PBEsol run on O4 Pd1 Pt1 Zn2 [No. 166], (2+2) SL finished: average DOS within approximately ±0.4 eV of the Fermi level = 0.609 states/eV per atom
PBEsol run on As1 Nb2 P1 [No. 8] finished: volume = 16.3 Å^3/atom
r²SCAN+rVV10 run on A15 V₃Sn [No. 223] finished: formation energy per atom = -0.13 eV atom⁻¹; vs measured: formation enthalpy = -66.9 kJ/mol, or -0.173 eV/atom (cubic, 298 K)
WC run on Heusler FeCo₂Ga finished: calculated energy gap = 0.00 eV; vs measured: band gap = 0 eV (metallic, no gap)
HSE06 run on face-centered tetragonal In finished: average DOS within approximately ±0.4 eV of the Fermi level = 0.385 states/eV per atom
vdW-DF-C09 run on Cu1 Mn1 [No. 47], (1+1) SL finished: magnetization M = 0.35 μB/atom
PET-OMat-S (machine-learned potential) run on Ge2 Mg2 Y1 [No. 139] finished: formation energy per atom = -0.45 eV atom⁻¹
r2SCAN run on Si4 Ti1 Zr1 [No. 38], (1+1) SL finished: volume = 15.5 Å^3/atom